Computed values

| crystal | space group | system | functional | volume [Å³ per atom] | experiment |
|---|---|---|---|---|---|
| cubic TiTaCr4 | F-43m, #216 | (110) plane strained biaxially by -1% | hybrid DFT (HSE06) | 13.1 | - |
| trigonal MgZn5S3Se3 | P3m1, #156 | (0001) plane strained biaxially by +2.4% | OFR2 | 22.0 | - |
| rhombohedral V3FeO6 | R3, #146 | - | hybrid DFT (HSE06) | 10.2 | - |
| monoclinic Ge7Si | Cm, #8 | - | SevenNet-0 (machine-learned potential) | 23.2 | - |
| 3R-molybdenum ditelluride | - | - | r2SCAN+rVV10 | 25.8 | MoTe2 (P63/mmc): volume 24.96 Å³/atom (diffraction) |
| tetragonal NaBaSF | P4/nmm, #129 | - | r2SCAN+D3(BJ)-ATM | 22.2 | - |
| AuAl | P-6m2 | - | DFT-PBEsol | 18.3 | - |
| monoclinic La2Al2Se3S | Pm, #6 | - | AM05 | 22.7 | - |
| tetragonal BaSrIn2 | P4/mmm, #123 | - | rMS-RPBEl | 37.1 | - |
| orthorhombic MoW2N6 | C222, #21 | - | optB88-vdW | 21.1 | - |
| tetragonal HfCo2Au | P4/mmm, #123 | - | DFT (r2SCAN) | 14.2 | - |
| CdCu2SiS4 | Pmn21 | - | hybrid DFT (HSE06) | 19.5 | volume 19.24 Å³/atom (diffraction) |
| rhombohedral Ba2AuP | R-3m, #166 | - | DFT-PBEsol | 34.9 | - |
| cubic Na3ScO3 | Pm-3m, #221 | - | OFR2 | 12.6 | - |
| trigonal AlSiCN | P3m1, #156 | 2 GPa | LAK | 10.4 | - |
| orthorhombic Ca3GeO | Imma, #74 | (001) plane strained biaxially by +0.75% | r2SCAN+D3(BJ) | 20.7 | unstrained Ca3GeO (Pm-3m): volume 21.14 Å³/atom (diffraction) |
| orthorhombic CN | Pnnm, #58 | (010) plane strained biaxially by +1.6% | DFT-PBEsol | 6.3 | - |
| tetragonal PtPdSi4 | P4/mmm, #123 | - | DFT (r2SCAN) | 16.0 | - |
| orthorhombic CdHg2STe2 | C222, #21 | - | HISS | 28.0 | - |
| cubic Sc3InO | Pm-3m, #221 | - | DFT (r2SCAN) | 17.5 | - |
| cubic ZnRh2Ga | Fm-3m, #225 | - | hybrid DFT (HSE06) | 13.3 | - |
| tetragonal ScPtPd2 | P4/mmm, #123 | - | DFT-PBEsol | 15.3 | - |
| SiPdGe | P-62m | - | DFT (r2SCAN) | 17.6 | - |
| rhombohedral In6AlAs6Sb | R3m, #160 | 4 GPa | DFT (r2SCAN) | 26.9 | - |
| tetragonal NaK2Cl3 | I4/mmm, #139 | - | DFT (LDA) | 25.8 | - |
| Al3BN2P2 | P-4m2 | at 12 GPa | optB88-vdW | 12.4 | - |
| orthorhombic Rh2Ni3 | Immm, #71 | (100) plane strained biaxially by -1.5% | SevenNet-l3i5 (machine-learned potential) | 12.2 | - |
| cubic ZrIrAgIn | F-43m, #216 | - | MACE-MPA-0 (machine-learned potential) | 18.6 | - |
| hexagonal Ca2NI | P63/mmc, #194 | - | DFT (r2SCAN) | 22.7 | - |
| orthorhombic MoPdGeSi | Pmn21, #31 | - | DFT-PBEsol | 15.0 | - |
| tetragonal Cd3Hg2Se5 | I-4m2, #119 | - | hybrid DFT (HSE06) | 29.2 | - |
| trigonal Cs2PdF6 | P-3m1, #164 | - | vdW-DF2 | 19.4 | Cs2PdF6 (Fm-3m): volume 20.25 Å³/atom (diffraction) |